Computed values

We ran DFT-r2SCAN on AlIrAgCu (space group P3m1) and found that its bulk modulus B is 162 GPa.

We ran PBE+D3 on zincblende germanium carbide (space group F$\bar{4}$3m, #216) and found that its bulk modulus B is 175 GPa.

We ran DFT-PBEsol on CaCu$_{2}$ (space group I4/mmm, #139) and found that its bulk modulus B is 63 GPa.

We ran PET-OMAD-S (machine-learned potential) on Cd4Te3S (space group P-43m) and found that its bulk modulus B is 43 GPa.

When Rh$_{3}$Ni (space group P$\bar{6}$m2, #187) is calculated with PET-OMAD-S (machine-learned potential), the bulk modulus B is 273 GPa.

When TiSiC$_{2}$ (space group P3m1, #156) (-1% uniaxial strain along [1-100]) is calculated with DFT-PBEsol, the bulk modulus B is 184 GPa.

We ran DFT-PBEsol on MgZnO2 (space group R-3m) (+3% biaxial strain in the (0001) plane) and found that its bulk modulus B is 144 GPa.

When monoclinic gallium(III) sulfide is calculated with PET-OMAD-S (machine-learned potential), the bulk modulus B is 33 GPa. As measured, it has a bulk modulus of 47 GPa (powder, high-pressure X-ray diffraction).

We ran DFT-PBEsol on ordered K$_{0.25}$Na$_{0.75}$I (space group Pm$\bar{3}$m, #221) and found that its bulk modulus B is 16 GPa.

We ran DFT-r2SCAN on TaHfC$_{2}$ (space group P4/mmm, #123) and found that its bulk modulus B is 292 GPa.

We ran DFT-r2SCAN on Mo$_{2}$CGe (space group P$\bar{6}$m2, #187) and found that its bulk modulus B is 257 GPa.

When Hf$_{2}$ZrC$_{3}$ (space group I4/mmm, #139) is calculated with DFT-PBEsol, the bulk modulus B is 249 GPa.

We ran DFT-PBEsol on xenotime YPO4 (space group I41/amd) and found that its bulk modulus B is 147 GPa. Experimentally, it has a bulk modulus of 149 GPa (zircon, 300 K, synchrotron powder XRD).

When HfZrCO (space group P4/mmm, #123) is calculated with DFT-PBEsol, the bulk modulus B is 242 GPa.

We ran PET-OMAD-S (machine-learned potential) on CuAu-ordered In$_{0.5}$Ga$_{0.5}$Sb (space group P$\bar{4}$m2, #115) and found that its bulk modulus B is 42 GPa.

We ran PBE+D3(BJ) on GaBP$_{2}$ (space group R3m, #160) and found that its bulk modulus B is 109 GPa.

When NaLi$_{2}$As (space group Fm$\bar{3}$m, #225) is calculated with PET-OMat-S (machine-learned potential), the bulk modulus B is 33 GPa.

When B1 sodium iodide is calculated with PET-OMAD-S (machine-learned potential), the bulk modulus B is 15 GPa. In the lab, it shows a bulk modulus of 16.1 GPa (295 K, average of room-temperature measurements in Landolt-Börnstein).

We ran DFT-PBEsol on 2H-silver gallium oxide and found that its bulk modulus B is 156 GPa. In the lab, AgGaO2 (3-layer polytype, R-3m) shows a bulk modulus of 169 GPa (powder, synchrotron XRD to 9.7 GPa).

When NbSiC2 (space group P63mc) is calculated with DFT-PBEsol, the bulk modulus B is 200 GPa.

We ran PET-MAD-S 1.6 (machine-learned potential) on IrCu (space group P-6m2) and found that its bulk modulus B is 222 GPa.

We ran DFT-PBE on rocksalt tin telluride and found that its bulk modulus B is 38 GPa. In the lab, it shows a bulk modulus of 37.8 GPa (isotropic average of measured elastic constants).

We ran PET-OMAD-S (machine-learned potential) on beta-brass (CuZn) (space group Pm-3m) and found that its bulk modulus B is 123 GPa. As measured, CuZn (Pm-3m) has a bulk modulus of 116 GPa.

When cubic boron arsenide (space group F$\bar{4}$3m, #216) (at 12 GPa) is calculated with DFT-PBE, the bulk modulus B is 179 GPa. In experiments on BAs (cubic, F-43m) at ambient pressure, the bulk modulus is 148 GPa.

We ran DFT-PBEsol on Os (osmium) (space group P6$_{3}$/mmc, #194) and found that its bulk modulus B is 435 GPa. Experimentally, it has a bulk modulus of 411 GPa (hcp).

We ran PET-OMAD-S (machine-learned potential) on Ga3P2Sb (space group I-4m2) and found that its bulk modulus B is 66 GPa.

We ran PET-OMAD-S (machine-learned potential) on BaCu2Se2 (space group I4/mmm) and found that its bulk modulus B is 60 GPa.

When Li2MgAg3 (space group P-3m1) is calculated with PET-OMAD-S (machine-learned potential), the bulk modulus B is 54 GPa.

When rocksalt potassium hydride is calculated with DFT-PBE, the bulk modulus B is 14 GPa. Experimentally, KH (Fm-3m) has a bulk modulus of 15.6 GPa (powder, high-pressure X-ray diffraction).

We ran DFT-PBE on gamma-CuI (space group F-43m) and found that its bulk modulus B is 38 GPa. Measurements on it find a bulk modulus of 35.5 GPa.

When IrPd$_{3}$ (space group Pm$\bar{3}$m, #221) is calculated with PET-OMAD-S (machine-learned potential), the bulk modulus B is 226 GPa.

When Ca$_{2}$PCl (space group R$\bar{3}$m, #166) is calculated with DFT-PBEsol, the bulk modulus B is 39 GPa.